{"compound": "Ca4MgAgSi2", "space_group": "I4/mcm", "method": "r²SCAN", "formation energy [eV/atom]": -0.40}
{"compound": "MgGeO3", "space_group": "C2/m", "method": "r²SCAN", "volume [Å³/atom]": 10.2, "observed": "MgGeO3 (C2/c): volume = 10.88 Å³/atom (293 K, diffraction)"}
{"compound": "NiMn2O6", "space_group": "P42/mnm", "method": "r2SCAN+U", "density [g/cm³]": 5.41, "energy above competing phases [meV/atom]": 130}
{"compound": "InZr3N5", "space_group": "Pmma", "method": "r²SCAN", "calculated least direct gap [eV]": 0.81}
{"compound": "bismuth sesquioxide (Bi2O3)", "space_group": "P42", "method": "r2SCANh", "magnetic moment [μB/atom]": 0.00}
{"compound": "SrLa2CuO5", "space_group": "C2/m", "method": "r²SCAN", "density [g/cm³]": 5.94, "energy above competing phases [meV/atom]": 90, "cohesive energy [eV/atom]": 5.91}
{"compound": "strontium diiodide (SrI2)", "space_group": "Pnma", "method": "r²SCAN", "relative energy of the rutile form [meV per atom]": 20}
{"compound": "Si4CN4", "space_group": "Pna21", "method": "r²SCAN", "calculated least direct gap [eV]": 5.07}
{"compound": "Cs2Ag2PaTe4", "space_group": "C222", "method": "the RPA on the spins' coupling (on r2SCAN+U's orbitals)", "remark": "too small to rank the orders", "lead of parallel spins by the RPA [meV per magnetic atom]": 0.0}
{"compound": "VSiF7", "space_group": "P1", "method": "r2SCAN+U+rVV10", "volume [Å³/atom]": 13.4}
{"compound": "Ti3CdC2 MAX phase", "method": "r²SCAN", "bulk modulus [GPa]": 148}
{"compound": "TiSi2O5", "space_group": "P-1", "method": "r2SCAN+U", "calculated least direct gap [eV]": 0.93}
{"compound": "CuBeO2", "space_group": "Pna21", "method": "r2SCAN+U", "shear modulus [GPa]": 81, "Young's modulus [GPa]": 211}
{"compound": "BaRh4Si4", "space_group": "I4/m", "method": "r²SCAN", "magnetic moment [μB/atom]": 0.00}
{"compound": "LiMn2FeTe4", "space_group": "I-42m", "method": "r2SCAN+rVV10", "shear modulus [GPa]": 10, "Young's modulus [GPa]": 28}
{"compound": "Cu4Mn3FeIn8O20", "space_group": "Pm", "method": "r2SCAN+U", "bulk modulus [GPa]": 161}